{"formula": "Cd2ScZn", "sg": "F-43m", "xc": "vdW-DF3-opt2", "theoretical band gap [eV]": 0.00}
{"formula": "Ba2GeO4 (barium orthogermanate)", "sg": "#40", "xc": "SevenNet-l3i5 (machine-learned potential)", "shear modulus (Hill average) [GPa]": 26.63, "Young's modulus (Hill average) [GPa]": 69.94, "Poisson's ratio (Hill average)": 0.313, "longitudinal speed of sound in a polycrystal [km/s]": 4.331, "transverse speed of sound in a polycrystal [km/s]": 2.259, "elastic Debye temperature [K]": 283.6}
{"formula": "Sr4O2SBr2", "sg": "#12", "xc": "PBEsol", "remark": "doubtful: two programs disagree under PBEsol", "volume [Å³ per atom]": 26.0}
{"formula": "CaPbSe2", "sg": "#166", "xc": "PBEsol", "remark": "doubtful", "mean electronic relative permittivity": 8.972, "long-wavelength refractive index (mean over directions)": 2.995}
{"formula": "Y6MoO12", "sg": "R-3", "xc": "r2SCAN", "energy of formation [eV per atom]": -3.57}
{"formula": "NiAs-type scandium monotelluride", "case": "+2% axial strain along [1-100] at fixed cross-section", "xc": "r2SCAN", "remark": "doubtful", "mean Fermi velocity [10⁵ m/s]": 2.860}
{"formula": "Y4As3N", "sg": "Pm-3m", "xc": "HSE06", "remark": "doubtful: the cell and its end members may not have kept one structure", "energy of mixing from YN and YAs in the Fm-3m structure [meV/atom]": 324.0}
{"formula": "Au2ZnSnTe4", "sg": "#121", "case": "in the Ag2ZnSnTe4 lattice", "xc": "r2SCAN", "theoretical band gap [eV]": 0.00}
{"formula": "HgBe3S3Se", "sg": "#160", "case": "-2% strain applied along the [11-20] axis", "xc": "PBEsol", "volume [Å³ per atom]": 17.1}
{"formula": "Pb2SnS3", "sg": "#71", "case": "(010) biaxial strain, ε = +1.5%", "xc": "HSE06", "lattice constant a [Å]": 4.246, "lattice constant b [Å]": 5.900, "lattice constant c [Å]": 12.75, "density [g/cm³]": 6.544, "mean distance to the nearest neighbour [Å]": 2.950, "shortest distance from Pb to its first shell of neighbours [Å]": 2.951}
{"formula": "SbInSe3", "sg": "R3c", "xc": "PBEsol", "elastic constant C13 [GPa]": 30.95, "elastic constant C33 [GPa]": 56.05, "elastic constant C44 [GPa]": 8.18, "Poisson's ratio (Hill average)": 0.421, "longitudinal speed of sound in a polycrystal [km/s]": 3.016, "transverse speed of sound in a polycrystal [km/s]": 1.115}
{"formula": "Ba2Cu3", "sg": "#166", "xc": "PBEsol", "bulk modulus [GPa]": 33}
{"formula": "CsBi2F7", "sg": "#65", "case": "+0.75% strain applied along the [001] axis", "xc": "PET-MAD-S 1.6 (machine-learned potential)", "lowest optical phonon at the zone centre (negative if imaginary) [cm⁻¹]": -32.08}
{"formula": "Ta3AlC2 MAX phase", "xc": "HSE06", "volume [Å³ per atom]": 13.1, "observed": "volume 13.18 Å³/atom (293 K, diffraction)"}
{"formula": "Zr2Ag3", "sg": "#129", "case": "(100) biaxial strain, ε = -1%", "xc": "mBEEF", "density of states within about 0.2 eV of the Fermi level [states/eV per atom]": 0.578}
{"formula": "BaLuO6I", "sg": "#149", "xc": "r2SCAN", "remark": "doubtful: two programs disagree under PBEsol", "hole mass (harmonic mean over directions) [m_e]": 7.347}
{"formula": "Be2Hg4Se5Te", "sg": "#156", "xc": "MS2", "theoretical band gap [eV]": 0.00}
{"formula": "GaSc2AlN4", "sg": "#47", "xc": "PBEsol", "energy of formation [eV per atom]": -1.28}
{"formula": "CaRu2P2", "sg": "I4/mmm", "case": "on the lattice of CaCo2P2", "xc": "PBEsol+DMFT", "largest lasting moment of a d shell in the paramagnet [μB]": 0.050, "largest instantaneous moment of a d shell [μB]": 1.392, "mass enhancement of the quasiparticles": 1.072}
{"formula": "MnRhPtIn", "sg": "#216", "xc": "HSE06", "remark": "doubtful: the cell is unstable against strain in DFT", "shear modulus (Hill average) [GPa]": 55.20, "Young's modulus (Hill average) [GPa]": 148.9, "elastic constant C11 [GPa]": 194.2, "elastic constant C12 [GPa]": 148.6, "elastic constant C44 [GPa]": 98.35, "Poisson's ratio (Hill average)": 0.348}
{"formula": "LaFe2Ge2", "sg": "I4/mmm", "xc": "PBEsol+DMFT", "largest lasting moment of a d shell in the paramagnet [μB]": 0.473, "largest instantaneous moment of a d shell [μB]": 1.829, "mass enhancement of the quasiparticles": 1.517}
{"formula": "LuInGa2N4", "sg": "#156", "case": "in the ScInGa2N4 lattice", "xc": "HSE06", "theoretical smallest direct gap [eV]": 2.089}
{"formula": "TaW3Mo4", "sg": "#47", "case": "(100) biaxial strain, ε = +0.75%", "xc": "PBEsol", "volume [Å³ per atom]": 15.9}
{"formula": "Ga5Al2As4Sb3", "sg": "#160", "case": "(10-10) biaxial strain, ε = -1.5%", "xc": "r2SCAN", "lattice constant c [Å]": 70.28, "density [g/cm³]": 5.082, "mean distance to the nearest neighbour [Å]": 2.485, "shortest distance from Al to its first shell of neighbours [Å]": 2.436, "longest distance from Al to its first shell of neighbours [Å]": 2.642, "strain normal to the (10-10) plane [%]": 0.940}
{"formula": "BeCdZn2S4", "sg": "#160", "case": "(0001) biaxial strain, ε = +3%", "xc": "r2SCAN", "static permittivity": 9.8}
{"formula": "W5Cr", "sg": "#123", "xc": "HISS", "theoretical band gap [eV]": 0.00}
{"formula": "K3P (potassium phosphide)", "sg": "#194", "xc": "PBEsol", "bulk modulus [GPa]": 15}
{"formula": "ZrAl2Ga", "sg": "I4/mmm", "xc": "PET-OMAD-S (machine-learned potential)", "volume [Å³ per atom]": 17.2}
{"formula": "ceria (CeO2)", "case": "under biaxial strain of +1.5% in the (111) plane, other dimensions fixed", "xc": "PBEsol", "lowest optical phonon at the zone centre (negative if imaginary) [cm⁻¹]": 252.6}
{"formula": "ReNiB2", "sg": "#38", "xc": "r2SCAN+rVV10", "energy of formation [eV per atom]": -0.22}
{"formula": "TiNb2Pt", "sg": "#40", "xc": "LDA", "volume [Å³ per atom]": 16.1}
{"formula": "3R-silver indium oxide", "case": "(11-20) biaxial strain, ε = -0.8%", "xc": "r2SCAN-L", "theoretical band gap [eV]": 0.57, "observed": "unstrained AgInO2 (α, delafossite, R-3m): band gap 1.92 eV"}